First-principles data

tetragonal Pt6MoNb (P4/mmm, #123), -0.5% (001) biaxial strain | GGA-PBEsol | density of states within about 0.2 eV of the Fermi level: 0.978 states/eV per atom | spin polarisation near the Fermi level: 36.10 % | largest spin moment on one atom: 1.448 μB | energy relative to the unstrained cell: 0.940 meV/atom | mean in-plane stress, positive in tension: -1.832 GPa
cubic Pd3GdB (Pm-3m, #221) | GGA-PBEsol | density of states within about 0.2 eV of the Fermi level: 0.723 states/eV per atom | spin polarisation near the Fermi level: -4.92 % | largest spin moment on one atom: 6.778 μB
hexagonal MoPt2S4Se2 (P-6m2, #187) | TASK | density of states within about 0.2 eV of the Fermi level: 0.404 states/eV per atom
orthorhombic GaIr2B (Cmcm, #63) | GGA-PBEsol | density of states within about 0.2 eV of the Fermi level: 0.279 states/eV per atom
TiNbAs (P4/nmm) | r2SCAN+SOC | density of states within about 0.2 eV of the Fermi level: 0.611 states/eV per atom
L12 SnPt3, uniaxial strain ε = -2% along [111] | AM05 | density of states within about 0.2 eV of the Fermi level: 0.308 states/eV per atom | mean Fermi velocity: 3.069 10⁵ m/s | energy relative to the unstrained cell: 4.464 meV/atom | uniaxial stress, positive in tension: -4.556 GPa
RuCoCuAl (P4mm), +2.25% shear strain between [001] and [110] | rMS-RPBEl | density of states within about 0.2 eV of the Fermi level: 0.902 states/eV per atom | mean Fermi velocity: 2.887 10⁵ m/s | spin polarisation near the Fermi level: -44.43 % | largest spin moment on one atom: 1.239 μB
cubic AlPtNiTi (F-43m, #216) | SOGGA11 | density of states within about 0.2 eV of the Fermi level: 0.880 states/eV per atom | mean Fermi velocity: 2.824 10⁵ m/s
orthorhombic TaMo2TiSi4 (Pmm2, #25), -1.2% (100) biaxial strain | HSE (remark: doubtful) | density of states within about 0.2 eV of the Fermi level: 0.268 states/eV per atom
cubic IrCr2 (Fd-3m, #227), +1% (001) biaxial strain | HSE | density of states within about 0.2 eV of the Fermi level: 0.478 states/eV per atom | energy relative to the unstrained cell: 3.670 meV/atom | mean in-plane stress, positive in tension: 4.923 GPa
trigonal zirconium ditelluride (P-3m1, #164) | GGA-PBEsol | density of states within about 0.2 eV of the Fermi level: 0.352 states/eV per atom | mean Fermi velocity: 5.370 10⁵ m/s
Hf4AgIn3 (I4/mmm), +3% biaxial strain in the (100) plane | optB88-vdW | density of states within about 0.2 eV of the Fermi level: 0.799 states/eV per atom
monoclinic AsSb (P21/m, #11) | LDA | density of states within about 0.2 eV of the Fermi level: 0.191 states/eV per atom | mean Fermi velocity: 6.103 10⁵ m/s
monoclinic Nb2Hf2Ge3 (C2/m, #12) | r²SCAN | density of states within about 0.2 eV of the Fermi level: 0.358 states/eV per atom
LaPd4Al3 (C2/m), +2% biaxial strain in the (0001) plane | r²SCAN | density of states within about 0.2 eV of the Fermi level: 0.462 states/eV per atom | energy relative to the unstrained cell: 9.170 meV/atom | mean in-plane stress, positive in tension: 4.201 GPa
rhombohedral MnCu2Pt2 (R-3m, #166), fixed Pt2Cu2Al cell | r2SCAN+rVV10 | density of states within about 0.2 eV of the Fermi level: 0.558 states/eV per atom | spin polarisation near the Fermi level: -25.84 % | largest spin moment on one atom: 3.795 μB
tetragonal Cd5SSe3Te (I4mm, #107) | LAK | density of states within about 0.2 eV of the Fermi level: 0.063 states/eV per atom
IrPt8 (I4/mmm) | r²SCAN | density of states within about 0.2 eV of the Fermi level: 1.702 states/eV per atom
CrIr2 (Cm) | GGA-PBEsol | density of states within about 0.2 eV of the Fermi level: 0.812 states/eV per atom
orthorhombic Mo4W3 (Fmm2, #42), uniaxial strain ε = +1.6% along [001] | GGA-PBEsol | density of states within about 0.2 eV of the Fermi level: 0.581 states/eV per atom | energy relative to the unstrained cell: 4.023 meV/atom | uniaxial stress, positive in tension: 5.357 GPa
rhombohedral Sn2Fe3 (R-3m, #166), pressure: 4.5 GPa | r²SCAN | density of states within about 0.2 eV of the Fermi level: 0.450 states/eV per atom | spin polarisation near the Fermi level: -13.97 % | largest spin moment on one atom: 2.403 μB; vs measured: Sn2Fe3 (R-3m) at ambient pressure: ordered moment 2.1 μB (single crystal, for Fe, 5 K, saturation magnetization per Fe)
Co2IrNi3Ga2 (P-4m2) | AM05 | density of states within about 0.2 eV of the Fermi level: 0.943 states/eV per atom | spin polarisation near the Fermi level: -51.77 % | largest spin moment on one atom: 1.478 μB
antiperovskite InLa3N, +3% (001) biaxial strain | AM05 | density of states within about 0.2 eV of the Fermi level: 0.533 states/eV per atom | energy relative to the unstrained cell: 21.83 meV/atom | mean in-plane stress, positive in tension: 4.091 GPa
tetragonal Cr7V (I4/mmm, #139), pressure: 6 GPa | optB88-vdW | density of states within about 0.2 eV of the Fermi level: 0.625 states/eV per atom
tetragonal InAg4Sc5 (P4/mmm, #123), biaxially strained by +2.25% in the (001) plane, cell otherwise fixed | WC | density of states within about 0.2 eV of the Fermi level: 0.911 states/eV per atom
trigonal MoTiNbS6 (P3m1, #156), -2% (0001) biaxial strain | rVV10 (remark: doubtful: the average over energy may be far from the value at the Fermi level itself, and can even change the other way) | density of states within about 0.2 eV of the Fermi level: 0.446 states/eV per atom
monoclinic Mo3Cr4 (C2/m, #12), +2.25% (001) biaxial strain | BEEF-vdW | density of states within about 0.2 eV of the Fermi level: 0.806 states/eV per atom
orthorhombic Cu2LuSi (Cmcm, #63) | r²SCAN | density of states within about 0.2 eV of the Fermi level: 0.377 states/eV per atom
Co3Sn2Pd2Ni (P-4m2) | GGA-PBEsol | density of states within about 0.2 eV of the Fermi level: 1.206 states/eV per atom | spin polarisation near the Fermi level: -62.48 % | largest spin moment on one atom: 1.135 μB
orthorhombic PdNiLa4N4 (Cmmm, #65), +1.2% (001) biaxial strain | GAM | density of states within about 0.2 eV of the Fermi level: 0.222 states/eV per atom
cubic triiron aluminide (Fm-3m, #225), uniaxial strain ε = +0.75% along [110] | LDA | density of states within about 0.2 eV of the Fermi level: 1.174 states/eV per atom | mean Fermi velocity: 1.843 10⁵ m/s | spin polarisation near the Fermi level: 8.90 % | largest spin moment on one atom: 2.184 μB | magnetocrystalline anisotropy (positive for an easy axis): 0.005 meV/atom | magnetocrystalline anisotropy per volume (positive for an easy axis): 0.079 MJ/m³; vs measured: unstrained Fe3Al (D03, Fm-3m): magnetic anisotropy constant -0.008 MJ/m³ (300 K, ordered); unstrained Fe3Al (DO3, Fm-3m): ordered moment 2.18 μB (for Fe, 300 K, Fe_II site, spin moment, corrected to perfect atomic order)
cubic V3MgN (Pm-3m, #221), fixed MgTi3N cell | r²SCAN | density of states within about 0.2 eV of the Fermi level: 0.737 states/eV per atom | spin polarisation near the Fermi level: 24.66 % | elastic constant C11: 137.2 GPa | elastic constant C12: 171.0 GPa | elastic constant C44: 87.53 GPa | largest spin moment on one atom: 1.316 μB